{"formula": "ordered Cd0.625Zn0.375Te", "sg": "Cm", "xc": "DFT (PBEsol)", "remark": "doubtful: it includes the strain energy of another functional's geometry", "formation energy per atom [eV/atom]": -0.36}
{"formula": "Sm2Fe2MoGe4", "sg": "P2_1/c", "xc": "DFT (PBE)", "formation energy per atom [eV/atom]": -0.38}
{"formula": "Ta2Ti2CN", "sg": "Pm", "xc": "DFT (PBE)", "formation energy per atom [eV/atom]": -0.90}
{"formula": "perovskite KTO", "xc": "SevenNet-l3i5+D3(BJ) (machine-learned potential)", "formation energy per atom [eV/atom]": -2.74, "lab value": "formation enthalpy = -1408 kJ/mol (perovskite, powder, calorimetry)"}